Cu2O (Pn-3m): theory against experiment

### Band gap
| source | value | notes |
|---|---|---|
| experiment | 2.2 eV | cuprite |
| GW (G₀W₀@PBE) | 1.24 eV | calculated |
| r²SCAN | 0.79 eV | calculated |
| LDA | 0.60 eV | calculated |
| HSE06 | 2.03 eV | calculated |
| GW (G₀W₀@LDA) | 1.38 eV | calculated |
| N12 | 0.61 eV | calculated |
| PBE0+D3(BJ) | 2.85 eV | calculated |
| PBEsol | 0.55 eV | calculated |
| PBE0 | 2.81 eV | calculated |
| PBE+U | 0.67 eV | calculated |
| mBJ | 0.82 eV | calculated |
| vdW-DF | 0.43 eV | calculated |
| PBE | 0.51 eV | calculated |
| GW (G₀W₀@PBEsol) | 1.31 eV | calculated |

### Young's modulus
| source | value | notes |
|---|---|---|
| experiment | 30.12 GPa | cuprite, 293 K |
| experiment | 30.1 GPa | - |
| PBE+U | 15.44 GPa | calculated |
| PBEsol+SOC | 16.16 GPa | calculated |
| CHGNet 0.3.0 (machine-learned potential) | 4.98 GPa | calculated |
| r2SCAN+U+rVV10 | 11 GPa | calculated |
| r²SCAN | 22 GPa | calculated |
| PET-MAD-S 1.6 (machine-learned potential) | 27.41 GPa | calculated |
| RPBE | 26.55 GPa | calculated |
| LDA | 11.4 GPa | calculated |
| PBE | 23.6 GPa | calculated |
| HSE06 | 33 GPa | calculated |
| r2SCAN+rVV10 | 18 GPa | calculated |
| PBEsol | 16.63 GPa | calculated |
| r2SCAN+D3(BJ) | 10.06 GPa | calculated |
| r2SCAN+U | 15 GPa | calculated |

### Thermal expansion at 300 K
| source | value | notes |
|---|---|---|
| experiment | 0.9 10⁻⁶/K | cuprite, 298 K |
| experiment | 0.23 10⁻⁶/K | 283 K |
| experiment | 4.3 10⁻⁶/K | 293 to 1023 K |
| r²SCAN | -0.7 10⁻⁶/K | calculated |

### Density
| source | value | notes |
|---|---|---|
| experiment | 6 g/cm³ | cubic, 298 K |
| experiment | 6.1 g/cm³ | - |
| experiment | 6.14 g/cm³ | cuprite, from specific gravity |
| optB86b-vdW | 6.1 g/cm³ | calculated |
| PBE | 5.942 g/cm³ | calculated |
| r2SCAN+rVV10 | 6.28 g/cm³ | calculated |
| HSE06 | 6.055 g/cm³ | calculated |
| LDA | 6.499 g/cm³ | calculated |
| HSEsol | 6.3 g/cm³ | calculated |
| r2SCAN+U | 6.12 g/cm³ | calculated |
| PBEsol | 6.272 g/cm³ | calculated |
| r²SCAN | 6.21 g/cm³ | calculated |
| r2SCAN+U+rVV10 | 6.2 g/cm³ | calculated |
| HSE06+D3 | 6.3 g/cm³ | calculated |

### Grüneisen parameter at 300 K
| source | value | notes |
|---|---|---|
| experiment | 0.235 | cubic, from measured expansion, bulk modulus and heat capacity |
| experiment | 0.223 | cubic, 293 K, from measured expansion, bulk modulus and heat capacity |
| r²SCAN | -0.1 | calculated |

### Poisson's ratio
| source | value | notes |
|---|---|---|
| experiment | 0.454 | single crystal, ultrasonic |
| experiment | 0.453 | Cu2O type, 293 K, Hill average from single-crystal elastic constants, ultrasonic pulse |
| PBE+D3(BJ) | 0.479 | calculated |
| revPBE | 0.48 | calculated |
| PET-OMAD-S (machine-learned potential) | 0.484 | calculated |
| MACE-MPA-0 (machine-learned potential) | 0.464 | calculated |
| RPBE+D3 | 0.474 | calculated |
| WC | 0.492 | calculated |
| r2SCAN+D4 | 0.476 | calculated |
| r2SCAN+D3(BJ) | 0.487 | calculated |
| PBEsol+SOC | 0.479 | calculated |
| LDA | 0.486 | calculated |
| r²SCAN | 0.472 | calculated |
| PBEsol | 0.479 | calculated |
| PBE+U | 0.461 | calculated |
| PBE | 0.464 | calculated |

### Formation energy
| source | value | notes |
|---|---|---|
| experiment | -168.6 kJ/mol, or -0.5825 eV/atom | formation enthalpy, cubic |
| experiment | -169 kJ/mol, or -0.584 eV/atom | formation enthalpy, 298 K |
| SevenNet-0 (machine-learned potential) | -0.426 eV/atom | calculated |
| HSE06 | -0.495 eV/atom | calculated |
| MACE-MPA-0+D3(BJ) (machine-learned potential) | -0.401 eV/atom | calculated |
| PBEsol | -0.384 eV/atom | calculated |
| PBE | -0.393 eV/atom | calculated |
| SevenNet-l3i5 (machine-learned potential) | -0.425 eV/atom | calculated |
| AM05 | -0.279 eV/atom | calculated |
| optB88-vdW | -0.491 eV/atom | calculated |
| the RPA on formation and cohesion (on PBE's orbitals) | -0.51 eV/atom | calculated |
| optB86b-vdW | -0.465 eV/atom | calculated |
| r2SCAN+U+rVV10 | -0.564 eV/atom | calculated |
| LDA | -0.507 eV/atom | calculated |
| the RPA on formation and cohesion (on PBEsol's orbitals) | -0.51 eV/atom | calculated |
| r²SCAN | -0.487 eV/atom | calculated |

### Cohesive energy
| source | value | notes |
|---|---|---|
| experiment | 1094.4 kJ/mol, or 3.7809 eV per atom | 298 K |
| experiment | 3.77 eV per atom | heats of formation |
| experiment | 3.7721 eV per atom | 0 K |
| experiment | 3.8 eV per atom | heat of atomization of crystalline solid |
| r²SCAN | 4.03 eV/atom | calculated |
| r2SCAN+rVV10 | 4.19 eV/atom | calculated |
| PBE | 3.78 eV/atom | calculated |
| the RPA on formation and cohesion (on PBEsol's orbitals) | 3.46 eV/atom | calculated |
| the RPA on formation and cohesion (on PBE's orbitals) | 3.48 eV/atom | calculated |

### Lattice constant a
| source | value | notes |
|---|---|---|
| experiment | 4.26 Å | cubic |
| experiment | 4.27 Å | - |
| experiment | 4.27 Å | cuprite, 299 K |
| r²SCAN | 4.256 Å | calculated |
| LDA | 4.181 Å | calculated |
| PBE | 4.308 Å | calculated |
| PBEsol | 4.226 Å | calculated |
| HSE06 | 4.281 Å | calculated |

### Debye temperature
| source | value | notes |
|---|---|---|
| experiment | 185 K | cuprite, low-temperature limit |
| experiment | 181 K | from elastic constants |
| experiment | 188 K | - |
| PET-MAD-S 1.6 (machine-learned potential) | 178.5 K | calculated |
| optB88-vdW | 115.4 K | calculated |
| r²SCAN | 158.3 K | calculated |
| PBE+U | 99.07 K | calculated |
| LDA | 109.2 K | calculated |
| r2SCAN+D3(BJ) | 107.5 K | calculated |
| PBEsol+SOC | 136.2 K | calculated |
| PBE | 166.9 K | calculated |
| CHGNet 0.3.0 (machine-learned potential) | 75.85 K | calculated |
| RPBE+D3 | 135.8 K | calculated |
| PBE+D3(BJ) | 129.9 K | calculated |
| PBEsol | 137.7 K | calculated |
| revPBE | 119 K | calculated |
| RPBE | 178.5 K | calculated |